crystal & symmetry & system & method & remark & result & measured \\
\hline
KMg4Sb3 & R-3m, no. 166 & +2% (0001) biaxial strain & MACE-MPA-0+D3(BJ) (machine-learned potential) & - & energy difference ΔE with respect to the unstrained lattice 5.136 meV per atom; mean biaxial stress (tension positive) 1.384 GPa & - \\
SrPb2Te3 & P-3m1, no. 164 & - & r2SCAN & - & formation energy per atom -1.0 eV/atom & - \\
Cu2Au2Ag & C2/c, no. 15 & - & EAM (force field) & - & Hill shear modulus 33.97 GPa; Young's modulus (Voigt–Reuss–Hill average) 94.22 GPa; maximum zone-centre phonon frequency ω_max of the modelled cell 198.2 cm⁻¹; formation energy referenced to the Immm phases of Au4Ag and Cu4Ag -86.55 meV per atom; Poisson's ratio from the Hill-averaged bulk and shear moduli 0.387; polycrystalline longitudinal elastic wave velocity vl 3.643 km s⁻¹ & - \\
beta-cristobalite SiO2 & I-42d, no. 122 & +1.6% (001) biaxial strain & r2SCANh & - & V/N 15 A^3/atom & unstrained SiO2 (P3221): volume = 12.58 Å³/atom (298 K, diffraction) \\
Nb3WMo6 & Amm2, no. 38 & - & r2SCAN+SOC & - & average DOS within approximately ±0.4 eV of the Fermi level 0.457 states/eV per atom & - \\
MnHgS2 & P3m1, no. 156 & - & r2SCAN & - & V/N 24 A^3/atom & - \\
Ga2Al2As3Sb & Fmm2, no. 42 & - & r2SCAN & - & hole effective mass mh* harmonically averaged over directions 0.188 m₀ & - \\
CdBiS2Br & C2/m, no. 12 & - & r2SCAN & - & static k value 32 & - \\
MgNiIn & I4mm, no. 107 & - & PBEsol & without LO-TO splitting & top zone-centre optical mode 292 cm⁻¹ & - \\
ordered Zn0.5Hg0.5Te & P3m1, no. 156 & +3% (11-20) biaxial strain, out-of-plane dimension fixed & Stillinger-Weber (force field) & - & lowest q = 0 optical phonon frequency ν_opt (minus sign if imaginary) 30.12 cm⁻¹ & - \\
TaMoPt4 & Pmmm, no. 47 & - & r2SCAN+SOC & - & calculated band gap Eg 0.0 eV & - \\
CuAl2 & P2/m, no. 10 & - & PBEsol & - & intrinsic resistivity at 300 K 6 μΩ cm & CuAl2 (body-centered tetragonal, I4/mcm): resistivity = 8 μΩ cm \\